When 6H-ZnS in P63mc is calculated with PET-OMAD-S (machine-learned potential), the volume is 19.2 Å³ per atom. Experimentally, ZnS (16-layer polytype, P63mc) has a volume of 19.78 Å³/atom (diffraction).
When InGaO₃ in Cm, No. 8 is calculated with PBE, the calculated smallest direct gap is 1.198 eV. As measured, InGaO3 (β-Ga2O3 type, C2/m) has a band gap of 3.3 eV (approximate).
We ran GFN1-xTB (tight binding) on WS2 in P63/mmc (+2% biaxial strain in the (0001) plane, other dimensions held) and found that its calculated smallest direct gap is 1.839 eV. When unstrained WS2 (P63/mmc) is measured, the smallest direct gap is 2.0 eV (300 K, A exciton transition energy, exciton binding not added).
We ran revTPSS on SrPbTiSnO6 in P4mm (on the lattice of BaSrTiSnO6) (remark: doubtful) and found that its hole mass (harmonic mean over directions) is 1.443 m_e.
We ran PBE on Y2BiSbO7 in Imma (+5.4% shear strain between [001] and [010]) and found that its mean electron mass is 0.74 electron masses.
We ran PBEsol on MgCdZn2O4 in Cm (-1.5% uniaxial strain along [010]) and found that its calculated smallest direct gap is 0.754 eV.
When alpha-copper indium diselenide is calculated with LDA (remark: doubtful: it includes the strain energy of another functional's geometry), the energy of formation is -0.40 eV per atom. In experiments on CuInSe2 (I-42d), the formation enthalpy is -200 kJ/mol.
We ran PET-OMat-S (machine-learned potential) on NbAl₅ in P6₃22, No. 182 and found that its volume is 16.3 Å³ per atom.
We ran PET-MAD-S 1.6 (machine-learned potential) on InAl₂BSb₄ in R3m, No. 160 and found that its energy of formation is 0.06 eV per atom.
We ran PBE on a nanosheet of LuTaS₂Se₂ (using the InTaS₂Se₂ cell parameters) and found that its mean distance to the nearest neighbour is 2.549 Å, its height between the outermost atoms is 2.957 Å and its mean distance from the Lu site to its 5 nearest neighbours is 2.731 Å.
When MoW₃S₈ in Imm2, No. 44 ((010)-plane biaxial strain: -2%) is calculated with PBE+D3(BJ) (remark: doubtful), the mean electron mass is 0.47 electron masses.
We ran GLLB-SC on Pb₃ZrTi₂O₉ in Pmm2, No. 25 ((001)-plane biaxial strain: +1%) and found that its calculated band gap is 3.66 eV.
When tetragonal strontium zirconate is calculated with PBE, the calculated smallest direct gap is 3.732 eV.
We ran PW91 on HgSO4 in Pmn21 (on the lattice of CdSO4) (remark: doubtful) and found that its hole mass (harmonic mean over directions) is 1.374 m_e.
We ran PBE on SrTi2HfO6 in R32 (at 1.5 GPa) and found that its density of states within about 0.2 eV of the Fermi level is 0.397 states/eV per atom, its spin polarisation near the Fermi level is 50.43 % and its largest spin moment on one atom is 0.470 μB.
When ZnTiAg₂ in Fm3̄m, No. 225 is calculated with PET-OMAD-S (machine-learned potential) (remark: without LO-TO splitting), the top optical phonon is 215 cm⁻¹.
We ran PBEsol on Lu₄ScGaAl₂O₁₂ in R3, No. 146 (+1.2% strain applied along the [11̄00] axis) and found that its mean transverse strain is -0.404 %.
We ran MACE-MPA-0 (machine-learned potential) on Be₃MgO₄ in Pm, No. 6 and found that its bulk modulus is 173 GPa.
We ran MACE-MPA-0 (machine-learned potential) on CuTaRuCo5 in Pmm2 (remark: without LO-TO splitting) and found that its top optical phonon is 229 cm⁻¹.
When SnSi₂ in I4̄m2, No. 119 (+1.6% (110) biaxial strain, out-of-plane dimension fixed) is calculated with r²SCAN (remark: without LO-TO splitting), the top optical phonon is 432 cm⁻¹.
When BaSrReSnO6 in P3m1 (on the lattice of BaSrMnSnO6) is calculated with PBE+U, the net moment is 0.29 μB per atom.
We ran PBE+SOC on CdInGaSe₄ in I4̄, No. 82 and found that its mean electron mass is 0.12 electron masses.
When ScMn₄Al₈ in I4/mmm, No. 139 (+0.5% strain applied along the [100] axis) is calculated with MACE-MPA-0 (machine-learned potential), the energy relative to the unstrained cell is 0.261 meV/atom and the uniaxial stress, positive in tension is 1.137 GPa.
When ZrSiS in P4/nmm is calculated with revPBE (remark: without LO-TO splitting), the top optical phonon is 345 cm⁻¹. As measured, it has a highest zone-centre phonon of 347 cm⁻¹ (tetragonal PbFCl-type, single crystal, 300 K, Raman spectroscopy).